Simulation summary

We ran PBE on CuNaO (I4/mmm, tetragonal) ((100) plane strained biaxially by -1.5%) and found that its c lattice constant is 4.675 Å, its density is 3.689 g cm⁻³, its mean nearest-neighbour distance is 2.017 Å, its smallest first-neighbour distance of copper is 1.848 Å, its largest Cu–ligand distance in the first coordination shell is 1.850 Å and its lattice strain perpendicular to the (100) planes is 1.156 %. As measured, unstrained CuNaO (I4/mmm) has a = 8.861, c = 4.666 Å (diffraction).
When AuAgAl (R3m) is calculated with PBEsol, the N(E) within ~0.2 eV of EF is 0.251 states/eV per atom and the average electron speed at the Fermi level is 10.49 10⁵ m/s.
We ran PBE on PbSi4CGe4 (Imm2, orthorhombic) ((001) in-plane biaxial strain of +3%, no out-of-plane cell relaxation) and found that its calculated electronic band gap is 0.00 eV.
When yttrium monoaluminate (R-3c, rhombohedral) ([0001] axis strained uniaxially by -2.4%) is calculated with PBEsol, the frequency of the lowest Γ-point optical mode (negative values denote imaginary frequencies) is 69.25 cm^-1.
We ran MACE-MPA-0 (machine-learned potential) on PbB2GeO6 (R-3, rhombohedral) (remark: without LO-TO splitting) and found that its maximum zone-center phonon frequency (no LO-TO splitting) is 1163 cm^-1.
We ran PET-OMat-S (machine-learned potential) on tripotassium antimonide (P63/mmc, hexagonal) and found that its cell volume per atom is 44.2 Å3/atom. Experiment gives it a volume of 42.02 Å³/atom (diffraction).
When ordered Ta0.5Nb0.5MoIr2Si2 (Pm, monoclinic) ((001) in-plane biaxial strain of -2.4%, no out-of-plane cell relaxation) is calculated with PET-OMat-S (machine-learned potential), the E(ε) − E(0) is 31.12 meV atom⁻¹ and the average of the two in-plane principal stresses (tension taken as positive) is -15.06 GPa.
When indium metal (Pm-3m, cubic) is calculated with LDA, the cell volume per atom is 26.6 Å3/atom. In experiments on In (I4/mmm), the volume is 26.14 Å³/atom (diffraction).
We ran PBEsol on ordered W0.5Mo0.5GeSi (Cm, monoclinic) and found that its smallest first-neighbour distance of tungsten is 2.588 Å and its largest W–ligand distance in the first coordination shell is 2.716 Å.
When Os3LuB2 (P6/mmm, hexagonal) ((10-10) plane strained biaxially by -1.6%) is calculated with PBEsol, the cell volume per atom is 12.7 Å3/atom. As measured, unstrained Os3LuB2 (P6/mmm) has a volume of 13.16 Å³/atom (diffraction).
We ran PBEsol on Ta2CS (Amm2, orthorhombic) and found that its cell volume per atom is 14.2 Å3/atom.
When ZnK6S4 (P63mc, hexagonal) ([11-20] axis strained uniaxially by -1.5%) is calculated with PBEsol, the a-axis length is 9.700 Å, the c lattice constant is 7.613 Å, the density is 2.315 g cm⁻³, the mean nearest-neighbour distance is 2.787 Å, the smallest first-neighbour distance of zinc is 2.389 Å and the largest Zn–ligand distance in the first coordination shell is 2.405 Å. In experiments on unstrained ZnK6S4 (P63mc), a = 9.779, c = 7.623 Å (powder X-ray diffraction).
When Co8Ta3Al (P3m1, trigonal) is calculated with PBE, the N(E) within ~0.4 eV of EF is 1.211 states/eV per atom, the spin polarization near the Fermi level is -3.62 % and the maximum local spin moment is 0.160 μ_B.
We ran EAM (force field) on Co2Ag3Cu (P2/m) (at 1.5 GPa) and found that its cell volume per atom is 14.3 Å3/atom.
We ran rev-vdW-DF2 on NiFeCl4 (C2/m, monoclinic) ([010] axis strained uniaxially by -1.6%) and found that its net spin moment is 1.00 Bohr magnetons per atom.
We ran PW91 on ordered Ba0.25Sr0.75F2 (C2/m, monoclinic) (remark: doubtful: it includes the strain energy of another functional's geometry) and found that its ΔEf is -3.93 eV/atom.
We ran r2SCAN on caesium silver antimony bromide double perovskite (Fm-3m, cubic) and found that its cell volume per atom is 35.5 Å3/atom.
When HfSiO4 (P2) (-2.25% uniaxial strain along [010]) is calculated with r2SCAN, the calculated smallest direct gap is 5.214 eV.
When YSc2InN4 (I4/mmm) (-1.5% uniaxial strain along [110]) is calculated with PBE (remark: without LO-TO splitting), the maximum zone-center phonon frequency (no LO-TO splitting) is 511 cm^-1.
We ran PBE+D3(BJ) on AlGaInP3 (Imm2, orthorhombic) ((001) plane strained biaxially by +2%) and found that its E(ε) − E(0) is 6.009 meV atom⁻¹ and its average of the two in-plane principal stresses (tension taken as positive) is 2.163 GPa.
We ran PET-OMAD-S (machine-learned potential) on InGaO3 (Cm) (+3% biaxial strain in the (100) plane) and found that its cell volume per atom is 12.2 Å3/atom. Experiment gives unstrained InGaO3 (P63/mmc) a volume of 11.42 Å³/atom (diffraction).
When ordered Ga0.8Al0.2As0.2P0.2Sb0.6 (Cm, monoclinic) ([001] axis strained uniaxially by +3%) is calculated with PBE, the a-axis length is 14.04 Å, the unit-cell edge length b is 4.206 Å, the c lattice constant is 10.67 Å, the density is 4.747 g cm⁻³, the mean nearest-neighbour distance is 2.547 Å and the smallest first-neighbour distance of arsenic is 2.527 Å.
When InBNAs (P-6m2, hexagonal) is calculated with PBE+D3(BJ), the B0 is 65 GPa.
When ordered BaSe0.5S0.5 (P4/mmm, tetragonal) ((001) plane strained biaxially by +2.4%) is calculated with MACE-MPA-0+D3(BJ) (machine-learned potential), the E(ε) − E(0) is 12.28 meV atom⁻¹ and the average of the two in-plane principal stresses (tension taken as positive) is 2.244 GPa.
When NbBiAlLiO6 (Pm, monoclinic) is calculated with WC (remark: doubtful), the hole conductivity effective mass (directional harmonic mean) is 1.570 m0.
We ran HSE06@PBE on orthorhombic-I zirconium(IV) oxide (Pbca, orthorhombic) and found that its calculated smallest direct gap is 5.537 eV. When ZrO2 (monoclinic, P21/c) is measured, the smallest direct gap is 5.3 eV (electron energy loss spectroscopy).
When wurtzite aluminium antimonide ((0001) plane strained biaxially by +1.5%) is calculated with PBE+D3, the calculated smallest direct gap is 0.837 eV. Experiment gives unstrained AlSb (F-43m) a smallest direct gap of 2.22 eV (300 K).
When beta-GaSe (P63/mmc) (+2.4% biaxial strain in the (0001) plane) is calculated with PBE+D3(BJ), the conduction-band effective mass is 0.07 m0. As measured, unstrained GaSe (hexagonal, P63/mmc) has an electron mass of 1.6 m_e (along c).
We ran PBEsol on SnZrPb2O6 (Cm, monoclinic) and found that its calculated smallest direct gap is 2.509 eV.
When ZrHf2GeO8 (Pmm2, orthorhombic) is calculated with PBE, the density is 8.037 g cm⁻³, the mean nearest-neighbour distance is 2.014 Å, the a-axis length is 3.533 Å, the unit-cell edge length b is 3.548 Å, the c lattice constant is 10.69 Å and the average distance from the Ge site to its 4 nearest neighbors is 1.977 Å.
We ran PBE on MgZn3Te4 (P63mc) (remark: doubtful: it includes the strain energy of another functional's geometry) and found that its ΔEf is -0.54 eV/atom.
When Cs2Ni3P2I2 (Fmm2) is calculated with LDA, the conduction-band effective mass is 0.73 m0.